Calculated properties

optB86b-vdW predicts that gamma-TaNO (+2.4% biaxial strain in the (100) plane, other dimensions held) has a computed direct gap E_g,dir of 2.225 eV. Experimentally, unstrained TaNO (C2/m) has a smallest direct gap of 2.59 eV (powder, optical).
HSE predicts that trigonal AlGa5PAs5 (P3m1, no. 156) has a computed direct gap E_g,dir of 1.478 eV and a hole effective mass m_h* harmonically averaged over directions of 0.196 m_e.
TPSSh predicts that rhombohedral Zn4CdSe5 (R3m, no. 160) (on the lattice of CdZn4S5) has a computed direct gap E_g,dir of 2.146 eV. Experiment gives Cd0.2Zn0.8Se (alloy, zincblende, F-43m) a band gap of 2.37 eV (film, 300 K, spectroscopic ellipsometry).
DD-RSH-CAM+SOC predicts that monoclinic HfZn2O4 (C2/m, no. 12) (+0.5% biaxial strain in the (010) plane) has a computed direct gap E_g,dir of 6.118 eV.
HSE predicts that rhombohedral Cd3Mg2S4Se (R3m, no. 160) (-0.75% biaxial strain in the (10-10) plane) has a computed direct gap E_g,dir of 2.118 eV, a total energy per atom referenced to zero strain of 0.736 meV/atom and a mean in-plane normal stress in the tension-positive convention of -0.627 GPa.
r²SCAN gives tetragonal LaSrS2F (P4/nmm, no. 129) a computed direct gap E_g,dir of 0.704 eV.
MN15 predicts that monoclinic CdSr2BaTe4 (P2/m, no. 10) has a computed direct gap E_g,dir of 2.405 eV.
BLYP predicts that monoclinic ZrLiNaSe3 (C2/m, no. 12) (-1.6% biaxial strain in the (001) plane) has a computed direct gap E_g,dir of 1.329 eV.